[DFT-HSE06] tetragonal LiNb₃O₁₀Sr₂ (space group I4̄m2): theoretical Eg = 3.0 eV
[derived from r2SCAN and from the RPA on formation and cohesion (on r2SCAN's orbitals)] α-alumina (space group R3̄c): RPA correction to the DFT formation energy = -0.102 eV atom⁻¹
[DFT-HSE06] chalcopyrite cadmium tin arsenide (space group I4̄2d): theoretical Eg^dir = 0.21 eV [measured: band gap 0.26 eV (chalcopyrite, 0 K)]
[PBEsol+DMFT at 600 K] monoclinic Mn₅O₈ (space group C2/m): magnetic-ion PDOS normalized to the total DOS at the poorer DMFT gap edge (0 when the gap is absent or determined by a wide band) = 55 %
[DFT-r2SCAN] orthorhombic CN₂Ti₄ (space group Cmcm), (001) surface: electron work function = 3.7 eV
[PBEsol+DMFT at 600 K with a fixed double counting, paramagnetic] monoclinic Ga₄Hf₂Ti₃ (space group P2₁/c): paramagnetic DMFT band gap = 0.0 eV, mass enhancement m*/m from DFT+DMFT = 1.31, DMFT Sommerfeld coefficient Cel/T per formula unit = 30.2 mJ/(mol K²), equal-time local moment from DMFT = 1.674 μ_B, long-time local moment from DMFT = 0.53 μ_B
[DFT-HSE06] tetragonal strontium orthostannate (space group P4₂/ncm): theoretical Eg^dir = 4.64 eV, crystallographic density Dx = 5.73 g cm⁻³, energy relative to competing phases = -13 meV atom⁻¹ [measured: Sr2SnO4 (Cmce): optical gap 4.6 eV (roughly, at an unstated temperature, by optical absorption)]
[DFT-r2SCAN] monoclinic Sb₅Sc₆Te (space group C2/m): atomic volume = 25 Å³/atom